DFT results

PBEsol run on AgBiO₄Zn₂ [Pmc2₁], +3% isotropic strain within the (001) plane finished: length of lattice vector a = 3.152 Å, b lattice parameter = 11.79 Å, cell length c = 6.048 Å, crystallographic density D_x = 7.560 g/cm3, average nearest-neighbor distance = 2.068 Å, shortest O nearest-neighbour distance = 2.034 Å
PET-OMat-S (machine-learned potential) run on AlFe₃Ge [Pm3̄m] (remark: without LO-TO splitting) finished: highest-frequency Γ mode without LO–TO splitting = 476 1/cm
LAK run on Pd4Se [P-421c], +0.5% biaxial strain in the (001) plane finished: N(E) within ~0.2 eV of E_F = 0.460 states/eV per atom
PBEsol run on AlMgMo₄ [C2/m] finished: volume per atom = 15.9 Å3/atom
PBE run on HFeSe2 [Pnnm], -2% biaxial strain in the (001) plane finished: first-shell Fe bond distance (max.) = 2.398 Å, ε_⊥ (normal to the (001) plane) = 1.252 %
rev-vdW-DF2 run on O₆SnSr₂Ti [P4/m], -0.75% isotropic strain within the (110) plane finished: harmonic mean of the directional hole effective masses = 1.127 mₑ
PBE+D3(BJ) run on BeGeS₃ [R3m], -2.4% isotropic strain within the (0001) plane finished: ε_⊥ (normal to the (0001) plane) = 0.873 %
PBE run on WSi2 [Fm-3m] finished: volume per atom = 17.0 Å3/atom; vs experimental value: WSi2 (I4/mmm): volume = 13.48 Å³/atom (diffraction)
revTPSS run on Hf₃O₈Sn [P4̄3m] finished: volume per atom = 11.1 Å3/atom
TPSS run on W3Ge2Si4 [Fmm2], +0.8% biaxial strain in the (010) plane (remark: doubtful) finished: N(E) within ~0.2 eV of E_F = 0.125 states/eV per atom
RPBE run on AlB2-type B₂Nb finished: N(E) within ~0.2 eV of E_F = 0.352 states/eV per atom, average Fermi velocity = 7.962 10⁵ m/s
PET-MAD-S 1.6 (machine-learned potential) run on CNNbTi [P3m1] finished: wavenumber of the lowest-lying optical phonon at the Brillouin zone centre (negative if imaginary) = 73.08 1/cm
HSE06 run on Bi₅SbSe₆ [P3m1], [11̄00], [0001] shear strain component = +6.75% finished: calculated band gap E_g = 0.19 eV
LDA run on MgCu2-type Pt₂Y finished: heat of formation = -1.13 eV/atom
PBE run on clinopyroxene MgGeO3 [C2/c], +3.6% uniaxial strain along [001], other dimensions held finished: harmonic mean of the directional hole effective masses = 2.128 mₑ
GFN1-xTB (tight binding) run on InGa5As5Sb [P3m1], -1.2% biaxial strain in the (0001) plane finished: volume per atom = 24.6 Å3/atom
PBE+U run on CuZnPb2O6 [R3] (remark: doubtful) finished: N(E) within ~0.2 eV of E_F = 0.301 states/eV per atom, largest atomic spin magnetic moment = 0.641 μ_B
PET-MAD-S 1.6 (machine-learned potential) run on C₆Si₅Sn [P3m1], external pressure of 5 GPa finished: volume per atom = 11.0 Å3/atom
PBE run on CuO₆Sr₂Te [Fm3̄m] finished: volume per atom = 13.4 Å3/atom; vs experimental value: CuO6Sr2Te (I4/m): volume = 12.49 Å³/atom (diffraction)
MACE-MPA-0 (machine-learned potential) run on MoSiSn [P3₂12], -1% isotropic strain within the (0001) plane finished: wavenumber of the lowest-lying optical phonon at the Brillouin zone centre (negative if imaginary) = 75.64 1/cm
rVV10 run on S₂Te₂VZr [P6̄m2] finished: N(E) within ~0.2 eV of E_F = 0.898 states/eV per atom, spin polarisation of the electronic states near the Fermi level = -30.62 %, largest atomic spin magnetic moment = 0.691 μ_B
WC run on Cd4ZnSe5 [I-4m2], -0.8% uniaxial strain along [001] finished: calculated band gap E_g = 0.45 eV
PBE run on Sc2GaAlO6 [R3] finished: heat of formation = -2.91 eV/atom
PET-OMAD-S (machine-learned potential) run on AgIn2Ge2 [I41/amd] finished: volume per atom = 22.5 Å3/atom
LDA run on Cs2HgCl4 [P21] (remark: doubtful: it relaxed to a cell whose proportions differ from the given one's by over 8%) finished: harmonic mean of the directional hole effective masses = 0.926 mₑ
r2SCAN run on InLiTe₂ [I4/mcm] finished: calculated band gap E_g = 0.87 eV; vs experimental value: InLiTe2 (tetragonal, I-42d): band gap = 1.5 eV (direct)
MACE-MPA-0 (machine-learned potential) run on ScIn2AlO6 [Cm], +0.5% uniaxial strain along [100] finished: volume per atom = 13.1 Å3/atom
PBE run on GeAs2S2Te2 [I-4m2], on the lattice of GeSb2S2Te2 finished: N(E) within ~0.2 eV of E_F = 0.395 states/eV per atom
PBEsol run on FeO₃Sc [R3m] finished: N(E) within ~0.2 eV of E_F = 0.530 states/eV per atom, spin polarisation of the electronic states near the Fermi level = -64.52 %, largest atomic spin magnetic moment = 2.259 μ_B; vs experimental value: FeO3Sc (R3c): ordered moment = 3.71 μB (for Fe, 5 K, neutron powder diffraction)
PBEsol run on NbRu₃Ta₂ [P4/mmm] finished: N(E) within ~0.2 eV of E_F = 0.757 states/eV per atom
PBEsol run on CuO₂Zn [P4/nmm] finished: N(E) within ~0.2 eV of E_F = 0.308 states/eV per atom
PBE run on Ag₂InSn [P4/mmm] finished: heat of formation = 0.05 eV/atom